Simulation summary

## TlAsTe2 (R3m), neutral As-on-Te antisite (site 1 of 2), 28-atom cell
r2SCAN results
calculated max. energy gap near EF: 0.496 eV
calculated ε(lowest unoccupied) − ε(highest occupied): 0.000 eV
measured: undoped TlAsTe2 (amorphous): optical gap 0.62 eV (300 K)

## WVO4 (P-421m), Nb substituting for W, 25% Nb
PBEsol+U results
electronic density of states near the Fermi level (within about 0.4 eV): 0.360 states/eV per atom
spin polarization near the Fermi level: 18.37 %
largest on-site spin moment: 2.240 μB

## Pt4Ti (Imma), (100) surface plane, 7.9-Å-thick slab
HISS results
calculated electronic band gap: 0.00 eV

## LaYO2 (R-3m), (11-20) surface, 13.4 Å film
PBEsol results
specific surface energy: 0.87 J m⁻²

## Cs3KS2 (P-4m2)
HSE06 results
calculated electronic band gap: 2.78 eV

## Al2Co6Rh6NbTa (Imm2)
HSE06 results
ΔHf: -0.10 eV atom⁻¹

## SnTiPbBaO6 (Pmmm)
PBEsol results
ΔHf: -2.31 eV atom⁻¹

## HfTaNb (P3m1), (11-20) surface, 7.0 Å film
HSE06 results
calculated electronic band gap: 0.00 eV

## Al2InSb3 (C2), (100) surface plane, 20.0-Å-thick slab
MS-PBEl results
calculated electronic band gap: 0.90 eV

## GaCo4Y4 (C2/m), (010) surface plane, 6.0-Å-thick slab
MACE-MPA-0 (machine-learned potential) results
specific surface energy: 1.33 J m⁻²

## Al4Mo11Nb (Amm2)
r2SCAN+SOC results
electronic density of states near the Fermi level (within about 0.4 eV): 0.397 states/eV per atom

## Si4CGe3 (I-42m), (100) surface plane, 7.9-Å-thick slab
r2SCAN+SOC results
remark: doubtful: it includes the strain energy of another functional's geometry
specific surface energy: 1.53 J m⁻²

## AlCu2Mn Heusler alloy, (110) surface plane, 6.2-Å-thick slab
LDA results
remark: doubtful: it includes the strain energy of another functional's geometry
specific surface energy: 1.91 J m⁻²

## Al16Rh7Ti6 (Fm-3m), point defect Nb_Ti, site fraction 1/6
r2SCAN results
electronic density of states near the Fermi level (within about 0.4 eV): 0.429 states/eV per atom

## UK2O4 (I4/mmm), (001) surface plane, 19.8-Å-thick slab
r2SCAN+SOC results
ionization energy: 3.61 eV

## paraelectric SbSI, neutral point defect Sb_i, supercell size: 24 atoms, reference: pure elements
HSE06+D3(BJ) results
remark: doubtful: it includes the strain energy of another functional's geometry
defect formation enthalpy ΔHf: 2.76 eV

## Mg4Al2Ta2SeN7 (Cc), middle pair
rMS-RPBEl results
calculated max. energy gap near EF: 2.792 eV
calculated ε(lowest unoccupied) − ε(highest occupied): 0.000 eV

## BiCuSr (P63/mmc)
r2SCAN results
unit cell dimension a: 4.632 angstrom
unit-cell edge length c: 8.948 angstrom
measured: a = 4.62, c = 8.84 Å (single crystal, single-crystal X-ray photographs)

## BiSn3Rh4Sr2 (P-4m2), neutral point defect V_Sn (4-fold site), supercell size: 30 atoms, reference: pure elements
PET-MAD-S 1.6 (machine-learned potential) results
defect formation enthalpy ΔHf: 1.83 eV

## Ag2SbF8 (C2/m), (001) surface plane, 8.8-Å-thick slab
HSE06 results
calculated electronic band gap: 0.72 eV

## HgMgSi2P4 (I-4)
r2SCAN results
elastic stiffness coefficient c44: 56.02 GPa
Poisson's ratio νH in the Hill approximation: 0.284
aggregate compressional wave velocity VP: 5.856 km s⁻¹
aggregate shear-wave velocity VS: 3.215 km s⁻¹
θD from the mean sound velocity: 386.9 K

## Co8Pt (I4/mmm)
PBEsol results
net spin moment: 1.49 Bohr magnetons per atom

## CuAl2 (P21/m), (010) surface plane, 8.4-Å-thick slab
r2SCAN+D4 results
WF: 4.30 eV

## MoIrO6 (P4/mnc), Os substituting for Ir, 1 in 4
PBEsol results
electronic density of states near the Fermi level (within about 0.4 eV): 0.344 states/eV per atom